Calculations on Mo2SSe2Te in P21/m (-1.2% biaxial strain in the (001) plane) with HSE06@PBE yield a calculated band gap of 1.40 eV. With HSE06@PBE, we obtain for SrGa2As2 in P2_1/c a calculated band gap of 1.54 eV. With AM05, we obtain for CuPt-ordered GaAlAs2 in R3m a calculated band gap of 0.63 eV. With HSE06@PBE, we obtain for AlB4N4P in Cm (at 5 GPa) a calculated band gap of 1.07 eV. With DFT (PBE), we obtain for a 2D sheet of CrTe2 (uniaxially strained by +1.6% along a shortest lattice vector) a calculated band gap of 0.00 eV. Calculations on CoRuAl in F-43m (lattice fixed to that of CoCuAl) with LAK yield a calculated band gap of 0.00 eV. Calculations on orthorhombic tridymite (SiO2) in C222_1 with PBE+D3(BJ) yield a calculated band gap of 5.90 eV. Experimentally, SiO2 (phase not stated) has a band gap of 9.0 eV (300 K). With DFT (LDA), we obtain for Li4MoFe3P4 in Amm2 (-3% (100) biaxial strain, out-of-plane dimension fixed) a calculated band gap of 0.00 eV. Calculations on diamond cubic Si in Fd-3m (P = 1.5 GPa) with r2SCAN+rVV10 yield a calculated band gap of 0.72 eV. In experiments on Si (diamond cubic, Fd-3m) at ambient pressure, the band gap is 1.12 eV (300 K, absorptance spectroscopy with Tauc analysis). With DFT (PBE), we obtain for a 2D sheet of WMo3SSe7 (isotropic in-plane strain of +1%) a calculated band gap of 1.37 eV. Calculations on In6P5As in C222 (-2.4% (001) biaxial strain, out-of-plane dimension fixed) with DFT (PBE) yield a calculated band gap of 0.49 eV. Calculations on SnSi5C6 in P3m1 with GLLB-SC yield a calculated band gap of 1.91 eV.